First-principles data

Q: What does DFT (PBEsol) give for AgCuIn4 [I422, no. 97]?
A: The formation energy is 0.0 eV/atom.

Task: estimate the AM05 result for TiMo7 [Cmmm, no. 65] (remark: doubtful: it includes the strain energy of another functional's geometry).
Answer: formation energy -0.1 eV/atom

Task: estimate the RPBE result for GeLuScTiO6 [R3, no. 146] (remark: doubtful: it includes the strain energy of another functional's geometry).
Answer: formation energy -2.7 eV/atom

Task: estimate the PET-OMAD-S (machine-learned potential) result for In3Sn2 [C2/m, no. 12] (remark: doubtful: it relaxed to a cell whose proportions differ from the given one's by over 8%).
Answer: formation energy 0.0 eV/atom

Task: estimate the DFT-LDA result for Cs2Pb2Cl3Br3 [Amm2, no. 38] (remark: doubtful: it includes the strain energy of another functional's geometry).
Answer: formation energy -1.6 eV/atom

Q: What does PET-OMat-S (machine-learned potential) give for IrNiSi2 [Pmn2_1, no. 31]?
A: The formation energy is -0.6 eV/atom.

Task: estimate the WC result for β-Ge3N4 [P63/m] (remark: doubtful: it includes the strain energy of another functional's geometry).
Answer: formation energy -0.2 eV/atom
When Ge3N4 (phase not stated) is measured, the formation enthalpy is -68.2 kJ/mol (298 K).

Task: estimate the MACE-MPA-0+D3(BJ) (machine-learned potential) result for InGaP6O18 [P1, no. 1].
Answer: formation energy -2.3 eV/atom

Q: What does MACE-MPA-0+D3(BJ) (machine-learned potential) give for In4Al3GaS4Se4 [Pm, no. 6]?
A: The formation energy is -0.6 eV/atom.

Task: estimate the MACE-MPA-0 (machine-learned potential) result for a sheet of NbMoS4 [Cm] (1 layer) (remark: doubtful: it includes the strain energy of another functional's geometry).
Answer: formation energy -0.9 eV/atom

Task: estimate the revPBE result for Sn3GeO8 [I-42m, no. 121].
Answer: formation energy -1.3 eV/atom

Q: What does SevenNet-0 (machine-learned potential) give for Ba6Sr6Pb4S3O [Fmm2]?
A: The formation energy is -1.1 eV/atom.

Task: estimate the PET-OMAD-S (machine-learned potential) result for NbSTe [R3m, no. 160] (remark: doubtful: it includes the strain energy of another functional's geometry).
Answer: formation energy -0.8 eV/atom

Q: What does DFT-LDA give for Na2S [Pnma] (remark: doubtful: it includes the strain energy of another functional's geometry)?
A: The formation energy is -1.1 eV/atom.
As measured, Na2S (Fm-3m) has a formation enthalpy of -365 kJ/mol (298 K, thermochemical tables).

Q: What does PBEsol+D3(BJ) give for beta-trisilicon tetranitride (remark: doubtful: it includes the strain energy of another functional's geometry)?
A: The formation energy is -1.3 eV/atom.
In experiments on it, the formation enthalpy is -828 kJ/mol (powder, 298.15 K, fluorine combustion calorimetry).

Q: What does DFT (PBE) give for Ni2Cu5 [R-3m, no. 166]?
A: The formation energy is 0.0 eV/atom.

Q: What does PET-OMat-S (machine-learned potential) give for TaNbW2S4Se4 [P-6m2, no. 187] (remark: doubtful: it includes the strain energy of another functional's geometry)?
A: The formation energy is -0.8 eV/atom.

Q: What does MACE-MPA-0 (machine-learned potential) give for a sheet of iron diiodide (FeI2) [P-3m1, no. 164] (1 layer) (remark: not the ground state; doubtful: it includes the strain energy of another functional's geometry)?
A: The formation energy is -0.2 eV/atom.

Task: estimate the SevenNet-0 (machine-learned potential) result for cementite-type Pd3P.
Answer: formation energy -0.5 eV/atom

Task: estimate the DFT-LDA result for Pb3Si3N8 [C2, no. 5] (remark: doubtful: it includes the strain energy of another functional's geometry).
Answer: formation energy -0.1 eV/atom

Q: What does PBE+D3 give for ZnCd3S3Se [Amm2, no. 38]?
A: The formation energy is -0.7 eV/atom.

Task: estimate the MACE-MPA-0 (machine-learned potential) result for Ga6PN5 [Cm, no. 8].
Answer: formation energy 0.1 eV/atom

Task: estimate the SevenNet-0 (machine-learned potential) result for Ni2Al5 [I4/mmm].
Answer: formation energy -0.4 eV/atom

Q: What does vdW-DF-cx give for WMoO6 [Imma, no. 74]?
A: The formation energy is -2.1 eV/atom.